{"compound": "Ac2ZnO2", "space_group": "I4/mmm", "method": "r2SCAN", "calculated energy gap [eV]": 0.00}
{"compound": "orthorhombic KPbPS4", "space_group": "Pnma, no. 62", "method": "HSE06", "calculated energy gap [eV]": 3.23}
{"compound": "Ag2GaBO4", "space_group": "I-4", "method": "HSE06", "calculated energy gap [eV]": 2.08}
{"compound": "glaserite K3Na(SO4)2", "method": "HSE06", "calculated energy gap [eV]": 7.63}
{"compound": "rhombohedral ZnInAsTe", "space_group": "R3m, no. 160", "method": "r2SCANh", "calculated energy gap [eV]": 1.08}
{"compound": "cubic Ca6VO8", "space_group": "Fm-3m, no. 225", "method": "HSE06", "calculated energy gap [eV]": 3.03}
{"compound": "triclinic US2O9", "space_group": "P-1, no. 2", "method": "r2SCAN+rVV10", "calculated energy gap [eV]": 2.77}
{"compound": "WZ InP", "method": "DD-RSH-CAM with spin-orbit coupling", "calculated energy gap [eV]": 1.44, "measured": "InP (P63mc): band gap 1.42 eV (nanostructure, 300 K, photoluminescence)"}
{"compound": "Ti4GeN3", "space_group": "P63/mmc", "method": "r2SCAN", "calculated energy gap [eV]": 0.00}
{"compound": "orthorhombic RaTa2O6", "space_group": "Cmcm, no. 63", "method": "HSE06", "calculated energy gap [eV]": 4.46}
{"compound": "rutile GeO2", "space_group": "P4_2/mnm, no. 136", "method": "DD-RSH-CAM with spin-orbit coupling", "calculated energy gap [eV]": 5.13, "measured": "band gap 4.6 eV (rutile)"}
{"compound": "triclinic AgZn3InS5", "space_group": "P1, no. 1", "method": "HSE06", "calculated energy gap [eV]": 2.41}
{"compound": "rhombohedral Ca4RuO6", "space_group": "R-3c, no. 167", "method": "HSE06", "calculated energy gap [eV]": 1.92}
{"compound": "trigonal NaTlNiF6", "space_group": "P-31c, no. 163", "method": "HSE06", "calculated energy gap [eV]": 3.94}
{"compound": "rhombohedral Sc2TiRe3", "space_group": "R-3m, no. 166", "method": "r2SCAN", "calculated energy gap [eV]": 0.00}
{"compound": "hexagonal ScAlCO", "space_group": "P6_3mc, no. 186", "method": "HSE06", "calculated energy gap [eV]": 2.18}